Computed values

At the MACE-MPA-0 (machine-learned potential) level, ordered Mg0.5Cd0.5TiO3 in R3 shows a volume of 11.3 Å³ per atom. At the PBE+D3(BJ) level, SrBi2O4 in C2/m shows a volume of 18.0 Å³ per atom. At the PBEsol level, ZnY2Se4 in Fd-3m shows a volume of 26.1 Å³ per atom. At the PW91 level, BCT-zinc oxide shows a volume of 12.9 Å³ per atom. Experimentally, ZnO (P63mc) has a volume of 11.80 Å³/atom (diffraction). According to PBE+D3(BJ), Janus SnSSe in P3m1 has a volume of 24.0 Å³ per atom. According to MACE-MPA-0 (machine-learned potential), lanthanum aluminum germanide in I4_1md has a volume of 23.6 Å³ per atom. As measured, it has a volume of 23.23 Å³/atom (diffraction). According to PBEsol, ordered LiTa0.5Nb0.5O3 in C2 has a volume of 11.9 Å³ per atom. At the r²SCAN level, K2PtCl6-type rubidium hexachlorotellurate shows a volume of 30.2 Å³ per atom. Experimentally, Rb2TeCl6 (Fm-3m) has a volume of 29.77 Å³/atom (diffraction). At the PET-OMat-S (machine-learned potential) level, NiPdGe2 in Pmn2_1 shows a volume of 15.2 Å³ per atom. At the WC level, CdAsP in I2_12_12_1 shows a volume of 23.1 Å³ per atom. According to PET-MAD-S 1.6+D3(BJ) (machine-learned potential), ordered Zr0.75Ti0.25O2 in I-42m has a volume of 11.0 Å³ per atom. According to CHGNet 0.3.0 (machine-learned potential), NiFeB2 in Amm2 has a volume of 8.0 Å³ per atom. At the MACE-MPA-0 (machine-learned potential) level, trigonal tellurium (remark: doubtful: it relaxed to a cell whose proportions differ from the given one's by over 8%) shows a volume of 32.6 Å³ per atom. Measurements on it find a volume of 33.94 Å³/atom (diffraction). According to PET-MAD-S 1.6 (machine-learned potential), RuCu2Al6 in P-3m1 has a volume of 16.2 Å³ per atom. At the PBE+D3 level, vulcanite (copper monotelluride) shows a volume of 22.8 Å³ per atom. Experimentally, CuTe (Pmmn) has a volume of 22.45 Å³/atom (diffraction). According to PET-OMat-S (machine-learned potential), Al6AsP2Sb3 in Pmm2 has a volume of 25.6 Å³ per atom.